DFT results

Mo2 S1 Se3 Te4 W2, nanosheet, +0.5% biaxial strain in its plane / HSE06@PBE / calculated minimum direct band gap 1.687 eV
cubic perovskite YPd3B / PET-OMat-S (machine-learned potential) / formation energy -0.62 eV per atom
Cr1 Nb1 Se4 in P-6m2 / LDA (VWN) (remark: doubtful) / electronic DOS in a window of about ±0.2 eV centered on the Fermi energy 0.515 states/eV per atom
Mg1 O2 Zn1 in Pm, -0.75% biaxial strain in the (001) plane / MACE-MPA-0+D3(BJ) (machine-learned potential) / atomic volume 11.9 Å³/atom
Al2 Cu2 Ti3 in I4mm, -4.5% biaxial strain in the (001) plane, other dimensions held / PBEsol / electronic DOS in a window of about ±0.2 eV centered on the Fermi energy 0.665 states/eV per atom / elastic strain energy 56.09 meV/atom / average in-plane normal stress (+ tensile, − compressive) -14.88 GPa
Cl4 Cs5 I1 in P4/mmm / PET-OMAD-S (machine-learned potential) (remark: without LO-TO splitting) / highest Γ-point phonon frequency 145 cm^-1
Ge9 Si1 in I-4m2, +1.5% shear strain between [100] and [001] / PBE / elastic strain energy 0.896 meV/atom / shear stress τ 0.825 GPa
Al7 Li1 in P-6m2 / PBEsol / electronic DOS in a window of about ±0.2 eV centered on the Fermi energy 0.378 states/eV per atom
CsBiZr2O6 in P4/mmm / PBEsol (remark: doubtful) / directional harmonic mean hole mass ⟨1/mh*⟩⁻¹ 1.905 mₑ
O4 Sc1 Ta1 in Cmmm / PBEsol / crystal density 6.779 g/cm^3 / nearest-neighbor distance averaged over all atoms 1.997 Å / unit-cell edge length a 6.660 Å / lattice constant b 6.853 Å / c 3.112 Å / mean distance between the scandium site and the 6 closest atoms 2.097 Å
wurtzite AlN in P63mc, +1% uniaxial strain along [0001] / HSE03 / calculated minimum direct band gap 5.294 eV; vs observed: unstrained AlN (2H, P63mc): band gap = 6.2 eV (direct)
Na6ZnSn2 in C2/m / PET-MAD-S 1.6 (machine-learned potential) / atomic volume 27.6 Å³/atom; vs observed: volume = 28.26 Å³/atom (293 K, diffraction)